{"formula": "tetragonal Bi₂LaO₄Cl", "sg": "#123", "case": "neutral interstitial oxygen, 32-atom host supercell", "xc": "r2SCAN meta-GGA", "remark": "doubtful: the moment doesn't fit the electron count, so bands are partly filled on this k-mesh", "computed largest energy gap near the Fermi level [eV]": 1.849, "computed HOMO-LUMO gap [eV]": 0.000, "experimental value": "undoped Bi2LaO4Cl (P21/c): band gap = 2.79 eV (powder, optical absorption edge)"}
{"formula": "SnSSe", "case": "two-dimensional crystal", "xc": "DFT-LDA", "remark": "doubtful", "EA [eV]": 5.2}
{"formula": "rock-salt YSe", "sg": "Fm-3m", "case": "(001) surface, 17.1 Å film", "xc": "DFT (PBEsol)", "surface energy σ [J/m^2]": 0.5}
{"formula": "monoclinic PdSeS", "sg": "#14", "case": "neutral vacancy on the sulfur sublattice, 24-atom host supercell", "xc": "HSE06 hybrid DFT", "computed largest energy gap near the Fermi level [eV]": 0.365, "computed HOMO-LUMO gap [eV]": 0.365, "experimental value": "undoped PdSeS (alloy, Pbca): band gap = 0.65 eV"}
{"formula": "MoSTe", "sg": "P3m1", "case": "neutral S vacancy (site 3 of 4), 36-atom cell", "xc": "HSE06 hybrid DFT", "computed largest energy gap near the Fermi level [eV]": 0.248, "computed HOMO-LUMO gap [eV]": 0.248, "total magnetic moment per cell [μB]": 2, "largest on-site spin moment [μB]": 0.486}
{"formula": "Al₄TeSeS₂", "case": "two-dimensional crystal", "xc": "SCAN", "remark": "doubtful", "EA [eV]": 3.9}
{"formula": "tetragonal Ge₂CO₂", "sg": "#119", "case": "neutral vacancy on the germanium sublattice, vs. pure elements, 25 atoms/cell", "xc": "DFT-LDA", "remark": "doubtful: it includes the strain energy of another functional's geometry", "defect formation energy [eV]": 8.8}
{"formula": "Cd2PbO4", "sg": "Fd-3m", "xc": "DFT-LDA", "unit-cell parameter a [Å]": 9.265, "ρ [g/cm^3]": 8.285, "average nearest-neighbor distance [Å]": 2.140, "average bond length from Cd to its 6 closest atoms [Å]": 2.269}
{"formula": "monoclinic Ge₆Si", "sg": "#12", "case": "aluminum-for-germanium substitution (site 3 of 6), 1/36 substitution", "xc": "DFT (PBEsol)", "remark": "doubtful: it includes the strain energy of another functional's geometry", "energy of substitution [eV]": 0.3}
{"formula": "monoclinic yttrium orthoniobate", "sg": "#13", "case": "lutetium-for-yttrium substitution, 1/4 substitution", "xc": "DFT (PBE)", "remark": "doubtful: it includes the strain energy of another functional's geometry", "energy of substitution [eV]": -0.1}
{"formula": "hexagonal rhodium monoboride", "xc": "DFT (PBEsol)", "unit-cell parameter a [Å]": 3.366, "unit cell dimension c [Å]": 4.094, "experimental value": "a = 3.309, c = 4.224 Å (hexagonal)"}
{"formula": "trigonal GeSi₂C₂Sn", "sg": "#156", "case": "(11-20) surface plane, 5.2 Å thick film", "xc": "DFT (PBE)", "work function φ [eV]": 4.6}
{"formula": "Ga₄Se₃S", "case": "neutral selenium on the gallium site (site 4 of 4) in a sheet, 32-atom host supercell", "xc": "r2SCAN meta-GGA", "remark": "doubtful", "ionization energy [eV]": 5.6}
{"formula": "Ge2Sc3SbSe4Te4", "sg": "C222", "xc": "PET-OMat-S (machine-learned potential)", "remark": "doubtful: the cell and its end members may not have kept one structure", "mixing enthalpy with respect to I-4m2 GeSc₂Se₂Te₂ and I-4m2 GeSb₂Se₂Te₂ [meV per atom]": 12.41}
{"formula": "rhombohedral Ga₄PAs₃", "sg": "#160", "case": "bismuth-for-arsenic substitution (site 1 of 3), 1/12 substitution", "xc": "HSE06@PBE", "computed largest energy gap near the Fermi level [eV]": 1.013, "computed HOMO-LUMO gap [eV]": 1.013, "experimental value": "Ga4PAs3 (alloy, F-43m): band gap = 1.72 eV (film, photoluminescence)"}
{"formula": "half-Heusler MnNiSb", "sg": "#216", "case": "(1 1 0) surface plane, 6.2 Å thick film", "xc": "DFT (PBEsol)", "net magnetic moment μ [Bohr magnetons per atom]": 1.3}